Ba3HfMn2O9 [P-3m1], +1.5% shear strain between [0001] and [11-20] by r2SCAN -> computed minimum direct energy gap 1.793 eV
C1 F3 I3 Si1 [C2/m], pressure: 1.5 GPa by DD-RSH-CAM -> computed minimum direct energy gap 5.222 eV
zinc-blende Si0.5Sn0.5 by LDA -> computed minimum direct energy gap 0.703 eV
Au2 Bi1 Cl6 Tl1 [R-3] by HSE06 (remark: doubtful: it relaxed to a cell whose proportions differ from the given one's by over 8%) -> computed minimum direct energy gap 3.526 eV
zinc-blende CdS [F-43m] by HSE06 -> computed minimum direct energy gap 2.192 eV; vs measured: band gap 2.42 eV (sphalerite, 298 K)
Pb8S5Se3 [C2/m], C2/m order with 46% unlike pairs by HSE06 -> computed minimum direct energy gap 0.861 eV
stannite Cu2CdSnTe4, +3% strain applied along the [100] axis by HSE06 -> computed minimum direct energy gap 0.590 eV
O4 Ta1 Y1 [P-4m2], cell parameters taken from BiTaO4 by PBE0@PBE -> computed minimum direct energy gap 5.284 eV; vs measured: unstrained O4 Ta1 Y1 (C2/c): optical gap 5.0 eV (single crystal, absorption edge from Tauc plots of polarized transmittance)
B6 C1 Na1 [Amm2], ε_biax = +1% in the (001) plane by HSE06 -> computed minimum direct energy gap 2.561 eV, reciprocal of the direction-averaged inverse hole effective mass 0.430 m0, energy difference ΔE with respect to the unstrained lattice 2.242 meV per atom, average in-plane stress (σxx + σyy)/2 (tensile > 0) 4.600 GPa
Cd3 Mg3 S2 Se4 [P3m1], -1% strain applied along the [11-20] axis by LDA -> computed minimum direct energy gap 1.175 eV
Cs2 Te3 [Cmc2_1], +2% axial strain along [100] at fixed cross-section by HSE06@PBE -> computed minimum direct energy gap 1.153 eV
Al2 N1 P1 [R3m] by HSE06 -> computed minimum direct energy gap 0.320 eV
Cl1 I5 Nb1 Rb1 [P1] by HSE06 -> computed minimum direct energy gap 1.330 eV
Mg1 Pb2 S4 Zn1 [I-4] by PBEsol0 (remark: doubtful: the cell's symmetry or starting geometry may have kept it from a lower structure) -> computed minimum direct energy gap 3.058 eV
IrSbP [P21/c] by LDA -> computed minimum direct energy gap 1.220 eV
C8H18N2Te4 [C2/m], ε_biax = +0.75% in the (100) plane by HSE06+D3(BJ) -> computed minimum direct energy gap 1.736 eV, reciprocal of the direction-averaged inverse hole effective mass 1.020 m0